Calculated properties

We ran r²SCAN on Y2LuGaN (P4/mmm, no. 123) and found that its mass density is 7.041 g cm⁻³, its average nearest-neighbor distance ⟨d_NN⟩ is 2.526 Å, its unit-cell parameter a is 4.730 Å, its cell parameter along the c axis is 4.602 Å and its ⟨d_NN⟩ (Lu site, 2-fold coordination) is 2.301 Å.
We ran r²SCAN on Pb3SrO4 (Pm-3m) and found that its mass density is 9.136 g cm⁻³, its average nearest-neighbor distance ⟨d_NN⟩ is 2.600 Å, its unit-cell parameter a is 5.199 Å and its average distance from Pb to its 6 nearest neighbors is 2.600 Å.
We ran r²SCAN on TiNi2Si2 (I4/mmm, no. 139) and found that its mass density is 5.776 g cm⁻³, its average nearest-neighbor distance ⟨d_NN⟩ is 2.347 Å, its unit-cell parameter a is 3.591 Å, its cell parameter along the c axis is 9.871 Å and its ⟨d_NN⟩ (Ti site, 16-fold coordination) is 2.916 Å.
When TaNb3CN (Imm2, no. 44) is calculated with r²SCAN, the mass density is 9.651 g cm⁻³, the average nearest-neighbor distance ⟨d_NN⟩ is 2.101 Å, the unit-cell parameter a is 4.372 Å, the cell length b is 4.433 Å, the cell parameter along the c axis is 8.624 Å and the ⟨d_NN⟩ (Nb site, 3-fold coordination) is 2.176 Å.
When MgLaNi2Sb2 (P-3m1, no. 164) is calculated with r²SCAN, the mass density is 7.169 g cm⁻³, the average nearest-neighbor distance ⟨d_NN⟩ is 2.716 Å, the unit-cell parameter a is 4.369 Å, the cell parameter along the c axis is 7.345 Å and the ⟨d_NN⟩ (Sb site, 10-fold coordination) is 2.920 Å.
When InBN2 (P-4m2) is calculated with r²SCAN, the mass density is 6.361 g cm⁻³, the average nearest-neighbor distance ⟨d_NN⟩ is 1.784 Å, the average distance from B to its 4 nearest neighbors is 1.674 Å and the average distance from In to its 4 nearest neighbors is 2.114 Å.
When Ni3AgN (Pm-3m, no. 221) (+3% biaxial strain in the (001) plane) is calculated with r²SCAN, the mass density is 8.776 g cm⁻³, the average nearest-neighbor distance ⟨d_NN⟩ is 2.058 Å, the shortest Ag–X distance (X in the first shell) is 2.689 Å, the longest Ag bond length in the first coordination shell is 2.762 Å and the strain along the (001) plane normal is -2.527 %.
When Cu4SiGeTe6 (Cm, no. 8) is calculated with r²SCAN, the mass density is 5.867 g cm⁻³, the average nearest-neighbor distance ⟨d_NN⟩ is 2.548 Å, the unit-cell parameter a is 7.289 Å, the cell length b is 12.58 Å, the cell parameter along the c axis is 7.287 Å and the lattice angle β of the conventional cell is 108.3 deg.
When Mg3Cd2O5 (Immm) is calculated with r²SCAN, the mass density is 5.753 g cm⁻³, the average nearest-neighbor distance ⟨d_NN⟩ is 2.135 Å, the unit-cell parameter a is 3.080 Å, the cell length b is 4.454 Å, the cell parameter along the c axis is 15.89 Å and the ⟨d_NN⟩ (Cd site, 6-fold coordination) is 2.327 Å.
When AgCuAlTe3 (P1, no. 1) is calculated with r²SCAN, the mass density is 5.625 g cm⁻³, the average nearest-neighbor distance ⟨d_NN⟩ is 2.599 Å, the unit-cell parameter a is 4.194 Å, the cell length b is 6.289 Å, the cell parameter along the c axis is 7.516 Å and the ⟨d_NN⟩ (Cu site, 4-fold coordination) is 2.557 Å.
When NbRhCo4 (F-43m, no. 216) is calculated with r²SCAN, the mass density is 9.643 g cm⁻³, the average nearest-neighbor distance ⟨d_NN⟩ is 2.494 Å, the unit-cell parameter a is 6.674 Å and the ⟨d_NN⟩ (Rh site, 16-fold coordination) is 2.797 Å.
When Au3In (Pmmn) is calculated with r²SCAN, the mass density is 15.92 g cm⁻³.
When Zr4InB2S (P-6m2) is calculated with r²SCAN, the mass density is 6.092 g cm⁻³, the average nearest-neighbor distance ⟨d_NN⟩ is 2.536 Å, the unit-cell parameter a is 3.493 Å, the cell parameter along the c axis is 13.76 Å and the ⟨d_NN⟩ (B site, 6-fold coordination) is 2.399 Å.
When Ca2CuAl3 (R-3m) is calculated with r²SCAN, the mass density is 3.115 g cm⁻³, the average nearest-neighbor distance ⟨d_NN⟩ is 2.908 Å, the unit-cell parameter a is 5.563 Å, the cell parameter along the c axis is 13.40 Å and the ⟨d_NN⟩ (Cu site, 6-fold coordination) is 2.751 Å.
We ran r²SCAN on GaP2 (Pa-3, no. 205) and found that its mass density is 4.076 g cm⁻³, its average nearest-neighbor distance ⟨d_NN⟩ is 2.239 Å, its unit-cell parameter a is 5.987 Å and its ⟨d_NN⟩ (Ga site, 6-fold coordination) is 2.538 Å.
We ran GGA-PBEsol on MgAgInSi (Cm, no. 8) and found that its mass density is 5.630 g cm⁻³, its average nearest-neighbor distance ⟨d_NN⟩ is 2.714 Å, its unit-cell parameter a is 7.245 Å, its cell length b is 4.746 Å, its cell parameter along the c axis is 5.223 Å and its lattice angle β of the conventional cell is 115.4 deg.
When MgSn2O5 (Cmcm, no. 63) is calculated with r²SCAN, the mass density is 5.463 g cm⁻³, the average nearest-neighbor distance ⟨d_NN⟩ is 2.013 Å, the unit-cell parameter a is 3.941 Å, the cell length b is 10.32 Å, the cell parameter along the c axis is 10.21 Å and the mean first-shell distance at the Sn site is 1.994 Å.
We ran r²SCAN on La3HfSc2Ga6 (Cmmm, no. 65) and found that its mass density is 6.857 g cm⁻³, its average nearest-neighbor distance ⟨d_NN⟩ is 2.973 Å, its unit-cell parameter a is 5.030 Å, its cell length b is 15.03 Å, its cell parameter along the c axis is 7.071 Å and its average distance from Sc to its 8 nearest neighbors is 2.899 Å.
When TaV3CN3 (P4mm, no. 99) is calculated with r²SCAN, the mass density is 8.619 g cm⁻³, the average nearest-neighbor distance ⟨d_NN⟩ is 2.035 Å, the unit-cell parameter a is 2.972 Å, the cell parameter along the c axis is 8.461 Å and the ⟨d_NN⟩ (V site, 6-fold coordination) is 2.102 Å.
When Ni4SnSiO8 (F-43m, no. 216) is calculated with HSE, the mass density is 5.904 g cm⁻³, the average nearest-neighbor distance ⟨d_NN⟩ is 1.862 Å, the unit-cell parameter a is 8.307 Å, the average distance from Si to its 4 nearest neighbors is 1.671 Å and the average distance from Sn to its 4 nearest neighbors is 1.937 Å.
We ran r²SCAN on WIr3 (Pm-3m, no. 221) and found that its mass density is 21.67 g cm⁻³, its average nearest-neighbor distance ⟨d_NN⟩ is 2.742 Å, its unit-cell parameter a is 3.877 Å and its ⟨d_NN⟩ (W site, 12-fold coordination) is 2.742 Å.
We ran r²SCAN on In2AlGaN3As (Pm, no. 6) and found that its mass density is 5.904 g cm⁻³, its average nearest-neighbor distance ⟨d_NN⟩ is 2.068 Å, its unit-cell parameter a is 5.885 Å, its cell length b is 3.399 Å, its cell parameter along the c axis is 6.241 Å and its lattice angle β of the conventional cell is 92.98 deg.
We ran GGA-PBEsol on NiV2O6 (C2/m) and found that its mass density is 3.857 g cm⁻³, its average nearest-neighbor distance ⟨d_NN⟩ is 1.720 Å, its unit-cell parameter a is 9.631 Å, its cell length b is 3.226 Å, its cell parameter along the c axis is 7.111 Å and its lattice angle β of the conventional cell is 91.15 deg.
We ran r²SCAN on AgInS2 (P-4m2, no. 115) and found that its mass density is 4.857 g cm⁻³, its average nearest-neighbor distance ⟨d_NN⟩ is 2.503 Å, its unit-cell parameter a is 4.021 Å, its cell parameter along the c axis is 6.065 Å and its ⟨d_NN⟩ (Ag site, 4-fold coordination) is 2.549 Å. Experimentally, AgInS2 (chalcopyrite, I-42d) has a density of 5 g/cm³ (X-ray).
We ran r²SCAN on Al7As4Sb3 (R3m, no. 160) and found that its mass density is 3.954 g cm⁻³, its average nearest-neighbor distance ⟨d_NN⟩ is 2.512 Å, its unit-cell parameter a is 4.166 Å, its cell parameter along the c axis is 71.58 Å and its ⟨d_NN⟩ (As site, 4-fold coordination) is 2.507 Å.
We ran r2SCAN+rVV10 on Sn2S2SeTe (P3m1, no. 156) and found that its mass density is 5.387 g cm⁻³, its average nearest-neighbor distance ⟨d_NN⟩ is 2.692 Å, its unit-cell parameter a is 3.806 Å, its cell parameter along the c axis is 12.48 Å and its ⟨d_NN⟩ (Sn site, 6-fold coordination) is 2.708 Å.
When In4BAsP2Sb2 (Cm, no. 8) is calculated with r²SCAN, the mass density is 5.392 g cm⁻³, the average nearest-neighbor distance ⟨d_NN⟩ is 2.410 Å, the unit-cell parameter a is 13.93 Å, the cell length b is 4.177 Å, the cell parameter along the c axis is 10.24 Å and the lattice angle β of the conventional cell is 118.4 deg.
We ran r²SCAN on A15 Zr3Sn (Pm-3n) and found that its mass density is 7.281 g cm⁻³, its average nearest-neighbor distance ⟨d_NN⟩ is 2.901 Å, its unit-cell parameter a is 5.635 Å and its average distance from Sn to its 12 nearest neighbors is 3.150 Å. When it is measured, a = 5.634 Å (beta-W type, Guinier X-ray diffraction).
We ran r²SCAN on M'-type LuTaO4 and found that its mass density is 9.772 g cm⁻³, its average nearest-neighbor distance ⟨d_NN⟩ is 1.966 Å, its unit-cell parameter a is 5.055 Å, its cell length b is 5.425 Å, its cell parameter along the c axis is 5.233 Å and its lattice angle β of the conventional cell is 96.06 deg. Experimentally, it has a = 5.237, b = 5.424, c = 5.058 Å (M'-type fergusonite, P2/a, ceramic, P2/a setting, powder XRD, on the paper's own axes). Experimentally, LuTaO4 (phase not stated) has a density of 9.75 g/cm³.
When MgSe (R3m, no. 160) is calculated with r²SCAN, the mass density is 3.261 g cm⁻³, the average nearest-neighbor distance ⟨d_NN⟩ is 2.574 Å, the unit-cell parameter a is 4.216 Å, the cell parameter along the c axis is 30.75 Å and the ⟨d_NN⟩ (Mg site, 4-fold coordination) is 2.575 Å. When MgSe (phase not stated) is measured, the density is 4.21 g/cm³.
When Pb6HgSe3Te4 (R3m) is calculated with r²SCAN, the mass density is 6.269 g cm⁻³, the average nearest-neighbor distance ⟨d_NN⟩ is 2.942 Å, the unit-cell parameter a is 4.471 Å, the cell parameter along the c axis is 100.6 Å and the ⟨d_NN⟩ (Pb site, 4-fold coordination) is 3.101 Å.
We ran r2SCAN+D3(BJ) on Al2SeSH2 (P1, no. 1) and found that its mass density is 2.316 g cm⁻³, its average nearest-neighbor distance ⟨d_NN⟩ is 1.809 Å, its unit-cell parameter a is 3.650 Å, its cell length b is 6.313 Å, its cell parameter along the c axis is 11.00 Å and its average distance from Se to its 3 nearest neighbors is 2.432 Å.